DFT results

columbium; GFN1-xTB (tight binding); polycrystalline shear modulus in the Voigt-Reuss-Hill approximation 33.89 GPa; E_VRH 91.44 GPa; second-order elastic constant C11 141.7 GPa; second-order elastic constant C12 80.70 GPa; second-order elastic constant C44 36.34 GPa; Poisson's ratio (Hill) 0.349 [experiment: shear modulus = 37.2 GPa (293 K), Young's modulus = 103 GPa, C11 = 246 GPa (bcc), C12 = 135 GPa (bcc), C44 = 28.22 GPa (single crystal, 298 K), Poisson's ratio = 0.38 (annealed)]
Cd3SSe2 (P-3m1); MACE-MPA-0 (machine-learned potential); polycrystalline shear modulus in the Voigt-Reuss-Hill approximation 27.33 GPa; E_VRH 71.40 GPa; second-order elastic constant C11 95.96 GPa; second-order elastic constant C12 42.74 GPa; second-order elastic constant C13 44.66 GPa; second-order elastic constant C33 96.66 GPa
intermetallic Fe2CoPt (P4mm); MACE-MPA-0 (machine-learned potential); polycrystalline shear modulus in the Voigt-Reuss-Hill approximation 77.72 GPa; E_VRH 206.1 GPa; second-order elastic constant C11 307.2 GPa; second-order elastic constant C12 98.83 GPa; second-order elastic constant C13 179.5 GPa; second-order elastic constant C33 244.5 GPa
zinc-blende GaSb (F-43m); GGA-PBE; polycrystalline shear modulus in the Voigt-Reuss-Hill approximation 28.93 GPa; E_VRH 71.41 GPa; ΔE relative to the WZ phase -12.59 meV/atom [experiment: shear modulus = 34.2 GPa (isotropic average of measured elastic constants), Young's modulus = 76 GPa (sphalerite)]
vanadium ruthenium antimonide VRuSb (F-43m), using the NbRuSb cell parameters; PET-OMat-S+D3(BJ) (machine-learned potential); polycrystalline shear modulus in the Voigt-Reuss-Hill approximation 35.27 GPa; E_VRH 93.69 GPa; second-order elastic constant C11 151.1 GPa; second-order elastic constant C12 60.75 GPa; second-order elastic constant C44 29.86 GPa; Poisson's ratio (Hill) 0.328
Hg6SSe5 (P3m1); r2SCAN meta-GGA (remark: doubtful); polycrystalline shear modulus in the Voigt-Reuss-Hill approximation 12.98 GPa; E_VRH 35.88 GPa; second-order elastic constant C11 68.75 GPa; second-order elastic constant C12 45.67 GPa; second-order elastic constant C13 36.68 GPa; second-order elastic constant C33 81.87 GPa
intermetallic WTaAl10 (P312); EAM (force field); polycrystalline shear modulus in the Voigt-Reuss-Hill approximation 18.96 GPa; E_VRH 52.15 GPa; second-order elastic constant C11 109.6 GPa; second-order elastic constant C12 70.93 GPa; second-order elastic constant C13 41.20 GPa; second-order elastic constant C33 106.4 GPa
hafnium niobium oxide HfNbO4 (I41/amd); SevenNet-0 (machine-learned potential); polycrystalline shear modulus in the Voigt-Reuss-Hill approximation 73.74 GPa; E_VRH 198.9 GPa; second-order elastic constant C11 396.2 GPa; second-order elastic constant C12 131.7 GPa; second-order elastic constant C13 127.7 GPa; second-order elastic constant C33 408.6 GPa
Ga3PAs2 (Imm2), using the In3PAs2 cell parameters; GFN1-xTB (tight binding); polycrystalline shear modulus in the Voigt-Reuss-Hill approximation 24.36 GPa; E_VRH 56.10 GPa; Poisson's ratio (Hill) 0.151; polycrystalline P-wave velocity 3.888 km s⁻¹; aggregate shear-wave velocity V_S 2.492 km s⁻¹; elastic Debye temperature θ_D 269.9 K
Y2Sc3N5 (R-3m); PET-OMat-S (machine-learned potential); polycrystalline shear modulus in the Voigt-Reuss-Hill approximation 131.6 GPa; E_VRH 315.5 GPa; second-order elastic constant C11 349.5 GPa; second-order elastic constant C12 93.21 GPa; second-order elastic constant C13 79.03 GPa; second-order elastic constant C33 367.8 GPa
magnesium selenate (Cmcm); MACE-MPA-0 (machine-learned potential); polycrystalline shear modulus in the Voigt-Reuss-Hill approximation 41.13 GPa; E_VRH 101.0 GPa; Poisson's ratio (Hill) 0.228; polycrystalline P-wave velocity 5.684 km s⁻¹; aggregate shear-wave velocity V_S 3.375 km s⁻¹; elastic Debye temperature θ_D 475.4 K
tungsten ruthenium silicide W3Ru2Si10 (C2/m); PET-OMat-S (machine-learned potential); polycrystalline shear modulus in the Voigt-Reuss-Hill approximation 122.1 GPa; E_VRH 302.8 GPa; Poisson's ratio (Hill) 0.240; polycrystalline P-wave velocity 6.498 km s⁻¹; aggregate shear-wave velocity V_S 3.801 km s⁻¹; elastic Debye temperature θ_D 526.3 K
vanadium(III) nitride (P63mc); PET-MAD-S 1.6 (machine-learned potential); polycrystalline shear modulus in the Voigt-Reuss-Hill approximation 39.23 GPa; E_VRH 111.3 GPa; second-order elastic constant C11 242.2 GPa; second-order elastic constant C12 189.7 GPa; second-order elastic constant C13 213.4 GPa; second-order elastic constant C33 415.9 GPa [experiment: VN (NaCl type, Fm-3m): shear modulus = 142 GPa; VN (cubic, Fm-3m): Young's modulus = 380 GPa (298 K)]
intermetallic Ta2W3 (C2/m); MACE-MPA-0 (machine-learned potential); polycrystalline shear modulus in the Voigt-Reuss-Hill approximation 108.3 GPa; E_VRH 290.6 GPa [experiment: Ta0.4W0.6 (alloy, Im-3m): Young's modulus = 290 GPa (polycrystal, powder metallurgy, read from smoothed curve)]
TaAlN2 (P-6); PET-OMat-S (machine-learned potential); polycrystalline shear modulus in the Voigt-Reuss-Hill approximation 38.43 GPa; E_VRH 109.3 GPa; second-order elastic constant C11 370.0 GPa; second-order elastic constant C12 205.4 GPa; second-order elastic constant C13 100.9 GPa; second-order elastic constant C33 547.2 GPa
intermetallic MnNbGa2 (Pmn21); PET-OMat-S (machine-learned potential) (remark: not the ground state); polycrystalline shear modulus in the Voigt-Reuss-Hill approximation 43.56 GPa; E_VRH 117.5 GPa
indium gallium bromide In3GaBr3 (Pm-3m); PET-OMat-S (machine-learned potential); polycrystalline shear modulus in the Voigt-Reuss-Hill approximation 17.79 GPa; E_VRH 44.61 GPa; second-order elastic constant C11 72.29 GPa; second-order elastic constant C12 9.15 GPa; second-order elastic constant C44 11.88 GPa; Poisson's ratio (Hill) 0.254
CoCuSn2 (P-6m2); PET-OMat-S (machine-learned potential); polycrystalline shear modulus in the Voigt-Reuss-Hill approximation 32.12 GPa; E_VRH 86.07 GPa; second-order elastic constant C11 114.8 GPa; second-order elastic constant C12 75.19 GPa; second-order elastic constant C13 72.45 GPa; second-order elastic constant C33 138.7 GPa
Ba4Co2P3Cl3 (C2/m); SevenNet-l3i5 (machine-learned potential); polycrystalline shear modulus in the Voigt-Reuss-Hill approximation 13.80 GPa; E_VRH 36.17 GPa
SiSn (F-43m); GGA-PBE; polycrystalline shear modulus in the Voigt-Reuss-Hill approximation 37.41 GPa; E_VRH 91.82 GPa; second-order elastic constant C11 92.27 GPa; second-order elastic constant C12 37.97 GPa; second-order elastic constant C44 46.38 GPa
indium(II) telluride (P-6m2); revPBE+D3; polycrystalline shear modulus in the Voigt-Reuss-Hill approximation 16.10 GPa; E_VRH 41.51 GPa; second-order elastic constant C11 59.41 GPa; second-order elastic constant C12 24.86 GPa; second-order elastic constant C13 20.43 GPa; second-order elastic constant C33 47.72 GPa
Al2NP (R3m); PET-MAD-S 1.6 (machine-learned potential); polycrystalline shear modulus in the Voigt-Reuss-Hill approximation 68.59 GPa; E_VRH 173.2 GPa; second-order elastic constant C11 207.1 GPa; second-order elastic constant C12 60.41 GPa; second-order elastic constant C13 70.66 GPa; second-order elastic constant C33 293.7 GPa
LuSiGeTaO8 (I-4m2); SevenNet-0 (machine-learned potential); polycrystalline shear modulus in the Voigt-Reuss-Hill approximation 78.53 GPa; E_VRH 207.4 GPa; second-order elastic constant C11 345.9 GPa; second-order elastic constant C12 66.45 GPa; second-order elastic constant C13 125.9 GPa; second-order elastic constant C33 430.2 GPa
HfSiC2 (Cm); PET-MAD-S 1.6 (machine-learned potential); polycrystalline shear modulus in the Voigt-Reuss-Hill approximation 116.2 GPa; E_VRH 290.2 GPa